Computed values

compound; space group; case; method; remark; result; experimental value
tetragonal Cd5S2SeTe2; I-4m2, No. 119; under uniaxial strain of -1.2% in the [001] direction; Stillinger-Weber (force field); -; atomic volume 28.7 A^3/atom; -
calcite LuBO3; R-3c, No. 167; -; DFT (PBE); -; ε(0) 12.3; -
Ba2MgGe2O7; P-421m; -; DFT (PBEsol); -; calculated lowest direct band-gap energy E_dir 3.745 eV; -
orthorhombic ReThB4; Cmmm, No. 65; -1% isotropic strain within the (001) plane; DFT (r2SCAN); -; "first-shell Re bond distance (max.) 2.694 Å; out-of-plane strain ε⊥ for the (001) orientation 0.570 %"; -
SnGe9; R3m; -1.2% uniaxial strain along [1-100]; DFT (PBEsol); -; calculated band gap Eg 0.00 eV; Ge0.9Sn0.1 (alloy, Fd-3m): smallest direct gap 0.53 eV (film, 59 nm, 82 K, photovoltage spectroscopy)
CuAu-ordered Ga2AsSb; -; -; DFT (r2SCAN); without LO-TO splitting; highest-frequency Γ mode without LO–TO splitting 245 cm⁻¹; -
tetragonal ZrOS; P4/nmm; -2% uniaxial strain along [110]; PBE0; -; calculated lowest direct band-gap energy E_dir 2.172 eV; -
tetragonal Zr3HfO8; P-4m2, No. 115; -; PET-MAD-S 1.6 (machine-learned potential); -; atomic volume 11.3 A^3/atom; -
KLiMoO4; Cm; -; HSE06@PBE; -; calculated band gap Eg 5.83 eV; -
TiAl3-type Pd3V; -; -; DFT (LDA); not the ground state; "DOS within ~0.2 eV of EF 0.835 states/eV per atom; Fermi-surface average of vF 2.903 10⁵ m/s; spin polarization near EF 14.41 %; largest on-site spin moment 0.234 μ_B"; -
monoclinic Ti2Zr2Ge3Si5; C2, No. 5; -; DFT (r2SCAN); -; DOS within ~0.4 eV of EF 0.329 states/eV per atom; -
monoclinic Zn3CdMg2O6; Cm, No. 8; -; MACE-MPA-0 (machine-learned potential); -; atomic volume 13.0 A^3/atom; -
rhombohedral CoFeCrScO6; R3, No. 146; -; DFT (r2SCAN); -; largest on-site spin moment 3.864 μ_B; -
rhombohedral Au3Ag3Sb2; R3m, No. 160; -; PBE+D3(BJ); -; DOS within ~0.2 eV of EF 0.408 states/eV per atom; -
monoclinic SnSi2; Cm, No. 8; -; DFT (PBE); doubtful: it includes the strain energy of another functional's geometry; ΔHf 0.13 eV/atom; -
Cd2SSe; -; free-standing 2D crystal; revTPSS; doubtful; valence band maximum below the vacuum level 5.05 eV; -